Ti$_2$Mg$_3$O$_7$ in P$\bar{1}$ by HSEsol -> volume 11 Å³/atom
BiBa$_2$O$_4$ in C2/m, NM calculation by r2SCAN -> volume 18 Å³/atom
LiBiCu2F8 in I422 by r2SCAN -> volume 12 Å³/atom
Mg3CoO4 in R-3m by r2SCAN+U -> volume 9 Å³/atom
KN$_3$ in R$\bar{3}$m by r2SCAN -> volume 20 Å³/atom; vs expt.: KN3 (I4/mcm): volume 16.62 Å³/atom (diffraction)
TiLuO$_2$ in Fm$\bar{3}$m by r2SCAN -> volume 11 Å³/atom
ZrH$_2$P$_2$O$_6$ in P$\bar{3}$ by r2SCAN+rVV10 -> volume 12 Å³/atom; vs expt.: ZrH2P2O6 (P-3m1): volume 12.89 Å³/atom (diffraction)
CuSe$_2$ in Pnnm by r2SCAN -> volume 20 Å³/atom; vs expt.: volume 19.43 Å³/atom (diffraction)
Fe$_2$MgF$_7$ in P$\bar{1}$ by r2SCAN+U -> volume 12 Å³/atom
BeCsAs in C2/m by HSEsol -> volume 28 Å³/atom
NbLi$_4$Se$_2$Cl$_3$ in R$\bar{3}$m by r2SCAN+rVV10 -> volume 17 Å³/atom
MnLiBr$_3$ in P6$_3$22 by r2SCAN+U+rVV10 -> volume 24 Å³/atom
ZnErF$_5$ in C2/c by r2SCAN -> volume 14 Å³/atom
P$_2$O$_2$Cl$_8$ in P$\bar{1}$ by PBE+D3 -> volume 27 Å³/atom
TcSrO$_4$ in I4$_1$/a by PBE -> volume 15 Å³/atom
C$_6$N$_2$S$_2$Cl$_8$ in P$\bar{1}$ by r2SCAN+D4 -> volume 21 Å³/atom